Calculations on FeB-type MnB (Pnma) (+2% uniaxial strain along [100]) with PBE yield a magnetization M of 0.94 μ_B/atom. As measured, unstrained MnB (Pnma) has a saturation moment per atom of 0.9182 μB (powder, magnetometry). Calculations on a sheet of VTeSe (on the lattice of NbTeSe) with PBEsol yield a magnetization M of 0.27 μ_B/atom. Calculations on Fe$_{3}$SSe$_{2}$ (P4/nmm) (under biaxial strain of +1.6% in the (001) plane) with rev-vdW-DF2 yield a magnetization M of 0.00 μ_B/atom. With SCAN, we obtain for Ti$_{2}$MnOs (Fm$\bar{3}$m) (external pressure of 1.5 GPa) a magnetization M of 0.13 μ_B/atom. With PBEsol, we obtain for ScAgV$_{2}$O$_{6}$ (I$\bar{4}$2m) a magnetization M of 0.19 μ_B/atom. Calculations on PVS$_{2}$Se$_{2}$ (P3m1) with r²SCAN+rVV10 yield a magnetization M of 0.16 μ_B/atom. Calculations on IrCo (R$\bar{3}$m) (ε_[0001] = -2.4%, uniaxial) with PBE yield a magnetization M of 0.00 μ_B/atom. Calculations on Mn$_{3}$NiN (Pm$\bar{3}$m) with LDA yield a magnetization M of 0.00 μ_B/atom. Calculations on EuPtAl$_{9}$ (P6$_{3}$/mmc) with PBE+U yield a magnetization M of 0.65 μ_B/atom. Calculations on Hf$_{9}$Mn$_{4}$As (P6$_{3}$/mmc) with PBE yield a magnetization M of 0.19 μ_B/atom. Calculations on CoNiO2 (P2/m) (-3% biaxial strain in the (010) plane, other dimensions held) with PBE yield a magnetization M of 0.00 μ_B/atom. With PBE+D2, we obtain for GeMo$_{2}$SnTe$_{6}$ (R3) (under biaxial strain of -1.5% in the (0001) plane) a magnetization M of 0.42 μ_B/atom. With PBE+rVV10L, we obtain for Mn$_{6}$IrNiN$_{2}$ (Fm$\bar{3}$m) a magnetization M of 1.74 μ_B/atom. Calculations on MnSe$_{2}$O$_{6}$ (P2$_{1}$/c) (ε_[001] = -1.5%, uniaxial) with LAK yield a magnetization M of 0.33 μ_B/atom. Calculations on AuVF4 (Pmmn) with PBE+U yield a magnetization M of 0.00 μ_B/atom. With LDA, we obtain for MnFe$_{2}$Pd$_{3}$ (P4/mmm) (applied [001]–[100] shear of +1.5%) a magnetization M of 1.73 μ_B/atom. Calculations on VSn2S5Se (P3m1) (-2.4% uniaxial strain along [1-100], other dimensions held) with LDA yield a magnetization M of 0.11 μ_B/atom. With optB88-vdW, we obtain for TaCo (P$\bar{6}$m2) a magnetization M of 0.38 μ_B/atom. Calculations on a sheet of MnSb$_{2}$F$_{12}$ (uniaxial strain of -0.75% in the sheet plane, transverse to the shortest primitive vector) with HSE03 yield a magnetization M of 0.33 μ_B/atom. With LDA, we obtain for K$_{3}$NaCuCl$_{6}$ (R$\bar{3}$m) a magnetization M of 0.07 μ_B/atom. With PBEsol, we obtain for HfV$_{3}$Se$_{8}$ (P1) a magnetization M of 0.25 μ_B/atom. With WC, we obtain for CaCu5-type YNi$_{5}$ (under biaxial strain of +1% in the (0001) plane) a magnetization M of 0.23 μ_B/atom. With PBE, we obtain for Ta$_{2}$RuCo (P4/mmm) (remark: not the ground state) a magnetization M of 0.41 μ_B/atom. With PBE+U, we obtain for Cs2LiVO4 (Cmc21) a magnetization M of 0.00 μ_B/atom. With rVV10, we obtain for VMoCl6 (P-31m) (+2% biaxial strain in the (10-10) plane, other dimensions held) a magnetization M of 0.50 μ_B/atom. Calculations on ScRuFe$_{2}$O$_{6}$ (R3) with PBEsol yield a magnetization M of 0.10 μ_B/atom. With PBE, we obtain for VSSe (P$\bar{6}$m2) (under biaxial strain of +2% in the (0001) plane) a magnetization M of 0.25 μ_B/atom. With r2SCAN, we obtain for CdNi$_{2}$F$_{8}$ (I422) a magnetization M of 0.18 μ_B/atom. With LDA, we obtain for CdMnS$_{2}$ (Cm) a magnetization M of 0.00 μ_B/atom. With PBE+D3(BJ), we obtain for VPtS$_{4}$ (P2/m) a magnetization M of 0.18 μ_B/atom. Calculations on Cs$_{2}$MnTe$_{2}$ (Ibam) (ε_[010] = -1.5%, uniaxial) with SCAN yield a magnetization M of 1.00 μ_B/atom. With rSCAN, we obtain for CdMnTe2 (Pm) a magnetization M of 0.00 μ_B/atom.